* KLa<sub>2</sub>NbO<sub>6</sub> (C2/m, No. 12): HSE06 calculated smallest direct gap 5.319 eV
* MgTe (R3m, No. 160): HSE06 calculated smallest direct gap 3.279 eV [experiment: MgTe (zincblende, F-43m): band gap 3.4 eV (direct, low temperature)]
* CsBrF<sub>2</sub> (Pnnm, No. 58), at p = 4 GPa: SCAN+rVV10 calculated smallest direct gap 3.856 eV
* CuGa<sub>3</sub>P<sub>2</sub>Se<sub>2</sub> (P-4m2, No. 115): WC calculated smallest direct gap 0.329 eV
* LiIBr2 (P63/mmc), +2% uniaxial strain along [1-100], other dimensions held: revPBE0 calculated smallest direct gap 2.586 eV
* Rb<sub>2</sub>LiIrBr<sub>6</sub> (P-3m1, No. 164): RS-DDH calculated smallest direct gap 4.252 eV
* LaAlPAs (Cc, No. 9), same cell size and shape as InAlPAs: PBEsol calculated smallest direct gap 0.406 eV
* CdS (P4<sub>2</sub>/mnm, No. 136): DD-r2SCANH calculated smallest direct gap 2.882 eV [experiment: CdS (P63mc): band gap 2.4 eV (295 K)]
* Rb<sub>3</sub>AgO<sub>2</sub> (Ibam, No. 72): HISS+SOC calculated smallest direct gap 3.483 eV
* Ga<sub>2</sub>Al<sub>3</sub>As<sub>5</sub> (Cm, No. 8), ε_[100] = -2.4%, uniaxial: LDA calculated smallest direct gap 1.221 eV
* ZnC<sub>4</sub>H<sub>4</sub>SeS<sub>3</sub> (P1, No. 1), at p = 2 GPa: HSE06 calculated smallest direct gap 2.929 eV
* Sn<sub>3</sub>TeSe<sub>5</sub> (R3, No. 146), -0.75% equibiaxial strain in (0001): DD-r2SCANH calculated smallest direct gap 1.252 eV
* Sr<sub>2</sub>SiO<sub>4</sub> (P2<sub>1</sub>/m, No. 11), at p = 4 GPa: HSE06 calculated smallest direct gap 6.664 eV
* cubic CdO<sub>2</sub> (Pa-3, No. 205): HSE06 calculated smallest direct gap 3.200 eV
* SnF<sub>2</sub>Cl<sub>2</sub> (P2/c, No. 13), at p = 4.5 GPa: r2SCAN+rVV10 calculated smallest direct gap 2.872 eV
* 2H-CuAlO<sub>2</sub>: PBEsol+D3(BJ) calculated smallest direct gap 2.514 eV
* HfPb<sub>2</sub>GeO<sub>8</sub> (Immm, No. 71), same cell size and shape as HfSn<sub>2</sub>GeO<sub>8</sub>: HSE06 calculated smallest direct gap 2.537 eV
* MgZnSeTe (R3m, No. 160), +0.8% equibiaxial strain in (0001): PBEsol+D3 calculated smallest direct gap 1.474 eV
* HgZn<sub>7</sub>Se<sub>8</sub> (P3m1, No. 156), same cell size and shape as HgZn<sub>7</sub>S<sub>8</sub>: RS-DDH calculated smallest direct gap 1.843 eV
* cadmoselite (CdSe): HSE06@PBE calculated smallest direct gap 1.388 eV [experiment: band gap 1.7 eV (bulk)]
* Rb2HgSe (Fm-3m): r²SCAN calculated smallest direct gap 2.395 eV
* Al6PAs5 (P-4m2), at 2 GPa: PBEsol+D3 calculated smallest direct gap 1.267 eV
* CdIn<sub>2</sub>SiO<sub>6</sub> (R-3, No. 148): GW (G0W0 from PBEsol) calculated smallest direct gap 2.829 eV
* Al2Na2SSe2Te (C2): HSE06 calculated smallest direct gap 3.674 eV, hole mass (harmonic mean over directions) 1.329 m_e
* Sr<sub>2</sub>GaNbO<sub>6</sub> (I4/m, No. 87): AM05 calculated smallest direct gap 3.433 eV [experiment: band gap 3.8 eV (powder, diffuse reflectance)]
* BaCuBSe<sub>3</sub> (C2/m, No. 12): r²SCAN calculated smallest direct gap 1.047 eV
* CdGeIn<sub>4</sub>O<sub>8</sub> (R3m, No. 160): HISS calculated smallest direct gap 2.534 eV
* hexagonal CrSi<sub>2</sub>: LDA calculated smallest direct gap 0.518 eV [experiment: smallest direct gap 0.67 eV (optical absorption)]
* BaMg<sub>2</sub>As<sub>2</sub> (Fddd, No. 70), same cell size and shape as BaMg<sub>2</sub>P<sub>2</sub>: HSE06 calculated smallest direct gap 1.406 eV
* GeSiO<sub>4</sub> (Cmmm, No. 65), +3% shear deformation between [001] and [100]: PBEsol calculated smallest direct gap 3.035 eV
* Cu2Bi2O2SSe (P4mm), -2.4% uniaxial strain along [001]: DSH calculated smallest direct gap 1.562 eV [experiment: unstrained BiCuOS0.5Se0.5 (alloy, P4/nmm): band gap 0.89 eV (infrared diffuse reflectance)]
* WO3 (Pm-3m), +2.25% shear strain between [001] and [110]: WC calculated smallest direct gap 1.603 eV [experiment: unstrained WO3 (P21/c): smallest direct gap 3.5 eV (direct optical gap, photoelectrochemical)]